DFT results

crystal & symmetry & case & method & volume [Å³/atom] & observed \\
\hline
C$_{26}$H$_{18}$N$_{4}$Ni & Cmc2$_{1}$ & P = 2 GPa & rVV10 & 8.4 & C26H18N4Ni (Cmc21) at ambient pressure: volume 9.38 Å³/atom (150 K, diffraction) \\
SrCaRuH$_{6}$ & F$\bar{4}$3m & - & r2SCAN & 11.3 & - \\